DFT results

formula & symmetry & system & method & remark & result & expt. \\
\hline
AuZr$_2$B$_2$(110) & Cmmm, No. 65 & 6.1 Å thick film & MVS & - & N(E) within ~0.2 eV of E$_F$ 0.626 states/eV per atom & - \\
FeAl2 & P4/mmm & - & DFT-LDA & - & N(E) within ~0.4 eV of E$_F$ 0.643 states/eV per atom; spin polarization ratio near the Fermi energy -32.14 %; largest local magnetic moment (spin contribution) 0.650 Bohr magnetons & - \\
Ni$_3$PtZr$_2$Si$_4$ & P-4m2, No. 115 & point defect $\mathrm{Zr_{Si}}$[0] (site 2 of 3), 40-site supercell & GGA-PBEsol & - & N(E) within ~0.4 eV of E$_F$ 0.496 states/eV per atom & - \\
P$_2$Se & P2$_1$/m, No. 11 & point defect $\mathrm{Pb_{P}}$ (next to 3 P), 1/16 substitution & r²SCAN+D3(BJ) & - & ΔE$_{sub}$ 0.65 eV & - \\
Hf4Ti2Si3Ge & Amm2 & - & PBEsol+DMFT & - & largest paramagnetic-state d-shell local moment at long times 0.338 Bohr magnetons; largest instantaneous d-electron local moment 1.644 Bohr magnetons; quasiparticle mass enhancement 1.169 & - \\
Mo$_2$WSSe$_5$ & Cm, No. 8 & - & HSE06+D3 & - & calculated minimum direct band gap 2.074 eV & - \\
Rb2PdH4 & I4/mmm, No. 139 & K substitutional on Rb, substituted fraction x = 1/8 & HISS & - & calculated widest DOS gap near the Fermi level E$_F$ 4.333 eV; calculated occupied-unoccupied gap 4.333 eV & - \\
ordered Si$_{0.5}$Ge$_{0.5}$ & Amm2, No. 38 & point defect $\mathrm{V_{Si}}$[0] (next to 3 Ge and 1 Si), Ge-rich chemical potentials, 32 atoms per supercell, biaxial ε$_∥$ = +1.5% in (10-10) & HSE & doubtful: it includes the strain energy of another functional's geometry & defect formation energy 3.27 eV & - \\
Zn2BiSbN4 & Pmn21 & - & GGA-PBEsol & doubtful & orientationally averaged effective hole mass (harmonic average) 0.969 m_e & - \\
Al$_3$CuPt$_2$ & P-4m2, No. 115 & point defect $\mathrm{Ga_{Al}}$ (next to 4 Pt), 1/12 substitution & GGA-PBEsol & - & N(E) within ~0.4 eV of E$_F$ 0.387 states/eV per atom & - \\
Pd$_2$TiSc(110) & P4/mmm, No. 123 & 8.9 Å thick film & SOGGA & - & N(E) within ~0.2 eV of E$_F$ 1.104 states/eV per atom & - \\
InHf$_2$Ba$_3$O$_9$ & P-3m1, No. 164 & - & r²SCAN & - & N(E) within ~0.4 eV of E$_F$ 0.711 states/eV per atom & - \\
AlIn$_2$MgSr & I-4m2, No. 119 & point defect $\mathrm{V_{Al}}$[0], 25-atom host supercell, chemical potentials taken from the elemental phases & N12 & doubtful: it includes the strain energy of another functional's geometry & defect formation energy 1.31 eV & - \\
Sc2Te3 & Fddd & (100) surface, 8.1 Å film & HSEsol & - & electron affinity (EA) 4.20 eV & - \\
CaCoS2O8 & C2/m & neutral Cu interstitial, 36-atom cell & HSE & doubtful & calculated widest DOS gap near the Fermi level E$_F$ 1.152 eV & - \\
MgTe & R-3m & - & HISS & - & calculated widest DOS gap near the Fermi level E$_F$ 3.060 eV; calculated occupied-unoccupied gap 3.060 eV & MgTe (phase not stated): band gap 3.49 eV \\
BaZrO$_3$ (BZO) & R-3c, No. 167 & - & rigid-ion Morse (force field) & doubtful & mean atomic volume 14.8 A^3/atom & BaZrO3 (Pm-3m): volume 14.73 Å³/atom (diffraction) \\
SnPbSSe & Pm, No. 6 & - & HISS & - & calculated widest DOS gap near the Fermi level E$_F$ 1.194 eV; calculated occupied-unoccupied gap 1.194 eV & - \\
HfSe(100) & I4$_1$md, No. 109 & 10.6 Å thick film & PET-MAD-S 1.6+D3(BJ) (machine-learned potential) & - & E$_{surf}$ 1.64 J m-2 & - \\
CuO$_2$F$_2$ & C2/m, No. 12 & - & rVV10 & - & largest local magnetic moment (spin contribution) 0.705 Bohr magnetons & - \\
Al$_4$NiCoIr$_2$ & P4/mmm, No. 123 & point defect $\mathrm{Fe_{Ni}}$, 1/4 substitution & GGA-PBEsol & - & ΔE$_{sub}$ 0.40 eV & - \\
In$_4$Ag$_2$RhBa & R-3m, No. 166 & - & BEEF-vdW & - & N(E) within ~0.2 eV of E$_F$ 0.411 states/eV per atom & - \\
RuPt & R-3m & (10-11) surface, 4.7 Å film & r²SCAN & - & mean distance to the closest neighbouring atom 2.548 Å; distance between the top and bottom atomic planes of the slab 3.402 Å; shortest interatomic distance d$_{min}$ 2.494 Å & - \\
Ti$_2$CoS$_4$(010) & C2/m, No. 12 & 5.0 Å thick film & MACE-MPA-0 (machine-learned potential) & - & E$_{surf}$ 0.80 J m-2 & - \\
SnZnRhIr & - & (110)-cut slab, thickness ≈ 9 Å & HSE & - & E$_{vac}$ − E$_F$ 4.83 eV & - \\
Ta$_2$HfSi$_2$ & P4/mbm, No. 127 & - & MACE-MPA-0 (machine-learned potential) & - & E$_f$ -0.62 eV atom⁻¹ & - \\
1T-hafnium diselenide & - & two-dimensional structure, 2L & rev-vdW-DF2 & - & calculated bandgap 0.46 eV & HfSe2 (P-3m1): band gap 1.13 eV (n-type) \\
Au2GaSb & I-42d & (110) surface, 8.0 Å film & GGA-PBEsol & doubtful: the cells may differ in a second way, such as a distortion that only some of them made, so their differences needn't come from the stated change & E$_{vac}$ − E$_F$ 4.72 eV & - \\
Cu$_5$Pt$_3$ & R-3m, No. 166 & point defect $\mathrm{Pt_{Cu}}$[0] (site 1 of 3), 32-site supercell & SOGGA & - & N(E) within ~0.4 eV of E$_F$ 0.553 states/eV per atom & - \\
AlInS$_3$ & Cmc2$_1$, No. 36 & two-dimensional structure, 3L & rVV10 & - & ionization potential (IP) 6.87 eV & - \\
Au$_4$MgCa$_2$Sr & R-3m, No. 166 & point defect $\mathrm{Cu_{Mg}}$, 1/4 substitution & r²SCAN+SOC & - & N(E) within ~0.4 eV of E$_F$ 0.452 states/eV per atom & - \\
Ga$_4$Rh$_2$IrSr(10-10) & R-3m, No. 166 & 6.1 Å thick film & r²SCAN & - & N(E) within ~0.2 eV of E$_F$ 0.545 states/eV per atom & - \\